Compound & Space group & Case & Method & Remark & Highest Γ-point phonon frequency [1/cm] & observed \\
\hline
half-Heusler NbFeBi & - & - & DFT-LDA & without LO-TO splitting & 253 & - \\
tetragonal IrRhAl$_2$ & P4/mmm, tetragonal & - & MACE-MPA-0 (machine-learned potential) & without LO-TO splitting & 314 & - \\
ZrPdSn & F-43m & - & GGA-PBEsol & without LO-TO splitting & 199 & - \\
TaNbN2 & P-3m1 & - & r²SCAN & without LO-TO splitting & 681 & - \\
cadmium telluride & - & at a pressure of 6 GPa & GGA-PBEsol & without LO-TO splitting & 172 & CdTe (F-43m) at ambient pressure: highest zone-centre phonon = 141 cm⁻¹ (Raman scattering) \\
trigonal Pd$_2$AuCuSn & P3m1, trigonal & - & GGA-PBEsol & without LO-TO splitting & 215 & - \\
monoclinic NbMo & P2$_1$/m, monoclinic & - & GGA-PBEsol & without LO-TO splitting & 252 & - \\
trigonal ordered InP$_{0.5}$Sb$_{0.5}$ & P3m1, trigonal & - & GGA-PBEsol & without LO-TO splitting & 292 & - \\
cubic cuprous oxide & Pn$\bar{3}$m, cubic & under biaxial strain of +1.5% in the (001) plane & GGA-PBEsol & without LO-TO splitting & 655 & unstrained Cu2O (Pn-3m): highest zone-centre phonon = 79 meV (Γ4- (Γ15-) mode) \\
NiAl2 & P-3m1 & - & GGA-PBEsol & without LO-TO splitting & 362 & - \\
tetragonal ordered W$_{0.25}$Mo$_{0.75}$ & P4/mmm, tetragonal & - & PET-OMAD-S (machine-learned potential) & without LO-TO splitting & 254 & - \\
tetragonal TiAgIr$_2$ & P4/mmm, tetragonal & - & r²SCAN & without LO-TO splitting & 221 & - \\